First-principles data

According to MACE-MPA-0 (machine-learned potential), rhombohedral In6Se [R-3m] (remark: without LO-TO splitting) has an ω_max(Γ) of 177 cm⁻¹.
At the SevenNet-0 (machine-learned potential) level, tetragonal Cs3MnBr5 [I4/mcm] shows an atomic volume of 43.0 Å³ per atom. In experiments on it, the volume is 39.83 Å³/atom (diffraction).
At the rigid-ion Morse (force field) level, rhombohedral MgZnO2 [R-3m] (-1% strain applied along the [11-20] axis) shows an E_strain of 0.806 meV per atom and a uniaxial stress (+ tensile, − compressive) of -2.799 GPa.
At the PBE+D3(BJ) level, hexagonal MoReS4 [P-6m2] shows a density of 6.698 g/cm3, a mean nearest-neighbour distance of 2.398 Å, a cell parameter a of 3.138 Å, a c-axis lattice parameter of 11.93 Å and an average distance from the Mo site to its 6 nearest neighbors of 2.399 Å.
According to MS2, rhombohedral ScIn2AlO6 [R3] has a hole effective mass m_h* harmonically averaged over directions of 1.532 m_0.
According to GFN1-xTB (tight binding), orthorhombic NbW2MoS8 [Pmm2] (-1% isotropic strain within the (010) plane) has a density of electronic states g(E) within roughly 0.4 eV on either side of the Fermi level of 0.289 states/eV per atom, an E_strain of 1.955 meV per atom and a mean in-plane normal stress in the tension-positive convention of -2.042 GPa.
At the rev-vdW-DF2 level, LaTa3O9 [C2/m] (-1% uniaxial strain along [010]) (remark: doubtful) shows a hole effective mass m_h* harmonically averaged over directions of 1.579 m_0.
According to PBEsol+D3(BJ), rhombohedral InGaSSe [R3m] has a conduction-band effective mass of 0.11 m_0.
According to DFT (r2SCAN), orthorhombic Ca2PbO4 (calcium orthoplumbate) [Pbam] has an atomic volume of 13.9 Å³ per atom. Measurements on Ca2PbO4 (Pbam) find a volume of 13.73 Å³/atom (diffraction).
According to r2SCAN+rVV10, tetragonal La2IrIn8 [P4/mmm] has a density of electronic states g(E) within roughly 0.4 eV on either side of the Fermi level of 0.380 states/eV per atom.
According to DFT (r2SCAN), MgZnSn2O6 [Cm] (remark: doubtful: it includes the strain energy of another functional's geometry) has an E_f of -2.03 eV atom⁻¹.
According to DFT (r2SCAN), tetragonal MnFeCo3Pt3 [P4mm] has a magnetization M of 1.72 μB per atom.